DFT results

Formula	Symmetry	Case	Theory	Remark	Result	experiment
magnesium silicide	#225	(111) facet, t_film = 18.3 Å	r2SCAN meta-GGA	-	ionisation energy 3.33 eV	-
TlAlPAs	#160	Cd_Tl center (next to 1 As and 3 P), 1-in-8 replacement	DFT (PBE)	doubtful	total magnetization of the cell 0.491 μB; largest on-site spin moment 0.041 μB	-
Ge2SSe	P21/m	-	rVV10	-	E_form -0.34 eV per atom	-
ZrTi₂N₃	#12	(100) facet, t_film = 6.5 Å	r2SCAN meta-GGA	-	E_vac − EF 2.31 eV	-
Sn₂GeSi	#156	Oᵢ× center, cell size N_atoms = 32	WC	-	electronic density of states near the Fermi level (within about 0.4 eV) 0.118 states/eV per atom	-
Sc₂SeTe₂	-	V_Te× center in a sheet, 35-atom simulation cell, with respect to the elemental phases	SevenNet-l3i5 (machine-learned potential)	-	defect formation enthalpy ΔHf 1.54 eV	-
PdAuSn₈	#21	(010) facet, t_film = 11.6 Å	DFT (PBE)	doubtful: it includes the strain energy of another functional's geometry	specific surface energy 0.44 J/m^2	-
TaSbO₅	#12	V_O× center (next to 1 Sb and 2 Ta), 28-atom simulation cell, with respect to the elemental phases	SevenNet-0 (machine-learned potential)	-	defect formation enthalpy ΔHf 3.31 eV	-
monoclinic trinickel tetraselenide	-	(001) facet, t_film = 15.8 Å	r2SCAN meta-GGA	-	specific surface energy 0.93 J/m^2	-
vanadium dioxide(R)	-	(100) facet, t_film = 11.3 Å	r2SCAN meta-GGA	-	E_vac − EF 5.97 eV	VO2 (P21/c): work function = 4.81 eV
CdZrN2	R-3m	(10-10) surface, 5.7 Å film	DFT (PBEsol)	-	E_vac − EF 3.89 eV	-
aluminum nitride	-	-	PET-OMAD-S (machine-learned potential)	-	E_form -1.49 eV per atom	formation enthalpy = -318 kJ/mol (298 K, Kubaschewski thermochemical tables)